Calculated properties

r2SCAN+rVV10 predicts that ScAs3Se6 in #6 has a volume of 24.8 Å³/atom.
r2SCAN+U predicts that SrNi2O4 in #2 has a shear modulus of 43 GPa and a Young's modulus of 115 GPa.
r²SCAN gives CsAg2Fe3F12 in #1 a volume of 16.2 Å³/atom.
r²SCAN gives CoPd5Te in #123 a bulk modulus of 146 GPa.
r2SCAN+U predicts that V2O3 in #73 has a volume of 10.4 Å³/atom. Experimentally, V2O3 (R-3c) has a volume of 9.88 Å³/atom (diffraction).
r2SCAN+rVV10 predicts that Cu2SeO6 in #2 has a volume of 11.3 Å³/atom.
r²SCAN gives Ag2Zn3O4 in Pmmm a density of 6.74 g/cm³, an energy above competing phases of 30 meV/atom, a cohesive energy of 3.50 eV/atom and a states at Fermi level of 0.10 per eV per atom.
r2SCAN+rVV10 predicts that CoRuWTe6 in P-1 has a net magnetic moment of 0.00 μB/atom.
r2SCAN+U gives Fe2SiO5 in #141 a calculated least direct gap of 1.66 eV.
r²SCAN gives SrZnAl2S5 in #33 a volume of 25.1 Å³/atom.
r²SCAN predicts that CaLaCo2N2 in P-4m2 has a net magnetic moment of 0.00 μB/atom.
GGA-PBEsol predicts that Ta2MoFe6 in #166 has a shear modulus of 121 GPa and a Young's modulus of 312 GPa.
r²SCAN gives Ni9Pt in #123 a density of 10.79 g/cm³, an energy above competing phases of 48 meV/atom, a cohesive energy of 4.74 eV/atom and a states at Fermi level of 1.26 per eV per atom.
r2SCAN+U gives CoScZrO5 in #2 a net magnetic moment of 0.00 μB/atom.
r²SCAN gives LiMnP in R-3m a shear modulus of 42 GPa and a Young's modulus of 101 GPa.
r2SCAN+rVV10 predicts that TaO2 in P21/c has a bulk modulus of 258 GPa.